DFT results

rocksalt ZnO by GW (G0W0@PBE) -> calculated band gap 2.16 eV [lab value: ZnO (phase not stated): band gap 3.37 eV (intrinsic ZnO)]
MoSe2, sheet by GGA-PBE -> ionization potential 5.32 eV
alpha-GeTe [R3m], (112̄0)-plane biaxial strain: -1.5% by GGA-PBEsol -> lattice constant a 4.123 Å, lattice constant c 10.33 Å, density 6.490 g/cm³, mean distance to the nearest neighbour 2.810 Å, shortest distance from Te to its first shell of neighbours 2.810 Å, longest distance from Te to its first shell of neighbours 3.096 Å [lab value: unstrained GeTe (R3m): density 6.19 g/cm³ (298 K); unstrained GeTe (rhombohedral distorted rocksalt, R3m): a = 4.165, c = 10.67 Å (309 K, hexagonal setting, neutron powder diffraction)]
BaScIr₆Si₄ [P6/mmm], at 12 GPa by GGA-PBEsol -> calculated band gap 0.00 eV
GeSi₇ [Pmm2], shear strain of +4.5% between the [100] and [010] directions by r²SCAN -> hole mass (harmonic mean over directions) 0.195 m_e, energy relative to the unstrained cell 6.731 meV/atom, shear stress 2.345 GPa
ScBi₂FeO₆ [R3], (0001)-plane biaxial strain: +1% by GGA-PBEsol -> lattice constant a 5.700 Å, lattice constant c 13.95 Å, density 7.802 g/cm³, mean distance to the nearest neighbour 2.065 Å, shortest distance from O to its first shell of neighbours 1.962 Å, longest distance from O to its first shell of neighbours 2.512 Å
NiCu₃ [C2/m] by GGA-PBEsol -> density of states within about 0.2 eV of the Fermi level 0.513 states/eV per atom, mean Fermi velocity 5.074 10⁵ m/s
TlSnF₃ [Pm3̄m], at 1.5 GPa by HSE06@PBE -> calculated band gap 0.68 eV
CrSiO₄ [Cmmm] by MACE-MPA-0 (machine-learned potential) -> shear modulus (Hill average) 118.9 GPa, Young's modulus (Hill average) 304.5 GPa
polar orthorhombic ZrO₂, (001)-plane biaxial strain: +1% by GGA-PBEsol -> volume 11.4 Å³ per atom [lab value: unstrained ZrO2 (Pca21): volume 11.28 Å³/atom (diffraction)]
LiCo₃C [Pm3̄m], spin-unpolarized by GGA-PBE -> calculated band gap 0.00 eV
LaYO₃ [P3m1], ε_[11̄00] = +1.2%, uniaxial by SevenNet-0 (machine-learned potential) -> energy relative to the unstrained cell -0.122 meV/atom, uniaxial stress, positive in tension -0.230 GPa